formula	symmetry	case	method	remark	result	measured
rhombohedral Sb	R-3m, no. 166	under biaxial strain of +1% in the (0001) plane	SevenNet-0 (machine-learned potential)	-	cell volume per atom 32.4 Å^3/atom	unstrained Sb (R-3m): volume = 30.14 Å³/atom (diffraction)
A-type La2O3	-	-	PET-OMAD-S (machine-learned potential)	doubtful: it relaxed to a cell whose proportions differ from the given one's by over 8%	C44 79.45 GPa; VRH Poisson's ratio 0.238; isotropic aggregate VP 6.333 km s⁻¹; speed of sound (shear waves, polycrystal) 3.711 km s⁻¹; θD^el 487.7 K	Debye temperature = 433 K
Zn2SeTe	R3m	-	PET-OMAD-S (machine-learned potential)	-	C44 20.47 GPa; VRH Poisson's ratio 0.305; isotropic aggregate VP 3.954 km s⁻¹; speed of sound (shear waves, polycrystal) 2.095 km s⁻¹; θD^el 237.9 K	-
AgHF2	R-3m, no. 166	-	PBEsol	-	calculated minimum direct band gap 1.407 eV	-
L12 TiRh3	-	-	PBEsol	-	lowest zone-center optical phonon frequency (negative if imaginary) 173.3 cm⁻¹; electron MFP at 300 K 7.183 nm	-
HfC2	P6/mmm, no. 191	-	PBEsol	-	cell volume per atom 9.3 Å^3/atom	-
BaCl2	Fm-3m, no. 225	in the SrCl2 lattice	PBE+D3(BJ)	-	bulk elastic modulus 58 GPa	unstrained BaCl2 (Pnma): bulk modulus = 47.2 GPa
tetragonal ZrO2	-	uniaxially strained by +3% along [110]	PBE	-	electron effective mass 0.78 m_0	-